crystal; space group; measured; theory; result
K3MnCl5; I4/mcm, #140; -; HSE; "shear modulus (Hill average) 7.01 GPa; Young's modulus (Hill average) 17.93 GPa; elastic constant C11 19.96 GPa; elastic constant C12 7.88 GPa; elastic constant C13 11.28 GPa; elastic constant C33 22.43 GPa"
D019 Fe3Ga; -; Fe3Ga (Pm-3m): volume 12.67 Å³/atom (diffraction); GAM; volume 12.6 Å³/atom